formula & symmetry & system & theory & remark & result & experimental value \\
\hline
Ba$_{4}$Nb$_{2}$O$_{9}$ & P$\bar{3}$m1, trigonal & - & PBE & doubtful & hole eff. mass (directional harmonic avg.) 2.200 mₑ & - \\
NiCo$_{2}$Al$_{3}$ & P$\bar{3}$m1, trigonal & - & WC & - & D(E) averaged from about 0.2 eV below to about 0.2 eV above E$_{F}$ 0.546 states/eV per atom; spin polarization ratio near the Fermi energy 8.06 %; largest local magnetic moment (spin contribution) 0.430 Bohr magnetons & - \\
CdZn$_{3}$O$_{4}$ & Imm2, orthorhombic & - & SevenNet-0 (machine-learned potential) & - & volume 13.0 Å³ per atom & - \\
M'-lutetium orthotantalate & - & uniaxial strain ∥ [010]: +1% & PBEsol & - & unit-cell parameter a 5.047 Å; lattice constant b 5.439 Å; lattice parameter c 5.219 Å; ρ 9.792 g cm⁻³; average nearest-neighbor distance 1.971 Å; shortest Lu–neighbor distance in the first coordination shell 2.230 Å & LuTaO4 (M'-type fergusonite, P2/a, P2/c): a = 5.237, b = 5.424, c = 5.058 Å (ceramic, P2/a setting, powder XRD, on the paper's own axes); unstrained LuTaO4 (phase not stated): density 9.75 g/cm³ \\
ScNbMo2 & P2/m & - & PBE & - & calculated band gap E$_{g}$ 0.00 eV & - \\
TiTaNbRu$_{3}$ & Pmm2, orthorhombic & - & PET-OMAD-S (machine-learned potential) & - & VRH shear modulus G 54.33 GPa; isotropic Young's modulus in the Voigt–Reuss–Hill (VRH) scheme 151.2 GPa & - \\
ZrSiC$_{2}$ & P3m1, trigonal & (0001) biaxial strain, ε = +2% & LDA & - & volume 13.2 Å³ per atom & - \\
InSbNP & P3m1, trigonal & - & r2SCAN+D3(BJ) & - & calculated band gap E$_{g}$ 0.39 eV & - \\